## monoclinic Cd<sub>5</sub>ZnSeS<sub>3</sub>Te<sub>2</sub> (Cm), biaxial ε<sub>∥</sub> = -2%, (010) plane
r²SCAN+D4 results
V/N: 27.1 Å³ per atom

## orthorhombic Y<sub>2</sub>PdNiAl<sub>4</sub> (Amm2)
PBEsol results
bulk elastic modulus: 97 GPa

## hexagonal W (P6/mmm)
GAM results
V/N: 16.3 Å³ per atom
experiment: W (Im-3m): volume = 15.85 Å³/atom (298 K, diffraction)

## monoclinic Cd<sub>3</sub>SbClI<sub>2</sub> (Pm)
HSE12s results
calculated band gap: 1.33 eV

## orthorhombic MgTa<sub>2</sub>O<sub>6</sub> (Amm2)
HSE06 results
calculated lowest direct band-gap energy E<sub>dir</sub>: 5.486 eV
experiment: MgTa2O6 (P42/mnm): band gap = 4.28 eV (absorption edge in optical transmission)

## monoclinic Na<sub>2</sub>Pb<sub>2</sub>S<sub>3</sub> (C2/m)
PET-OMAD-S (machine-learned potential) results
V/N: 28.3 Å³ per atom

## tetragonal AlPdAu<sub>6</sub> (I4/mmm), constrained to the MgPdAu<sub>6</sub> lattice
LDA results
calculated band gap: 0.00 eV

## tetragonal Mn<sub>2</sub>B (I4/mcm)
r2SCAN results
N(E) within ~0.4 eV of E<sub>F</sub>: 0.920 states/eV per atom

## orthorhombic RuIr<sub>3</sub> (Cmmm)
vdW-DF-cx results
N(E) within ~0.2 eV of E<sub>F</sub>: 0.906 states/eV per atom
average Fermi velocity: 6.477 10⁵ m/s
total energy with respect to the I4/mmm structure: 7.59 meV per atom

## tetragonal Mo<sub>4</sub>C<sub>3</sub> (I4/mmm)
r2SCAN results
N(E) within ~0.2 eV of E<sub>F</sub>: 0.451 states/eV per atom

## orthorhombic ScNiC<sub>2</sub> (Amm2)
r2SCAN results
cell length a: 3.282 Å
b lattice parameter: 4.429 Å
unit cell dimension c: 5.819 Å
ρ: 5.012 g/cm³
⟨d<sub>NN</sub>⟩: 1.773 Å

## orthorhombic YScN<sub>2</sub> (Cmmm)
PET-OMAD-S (machine-learned potential) results
V/N: 12.8 Å³ per atom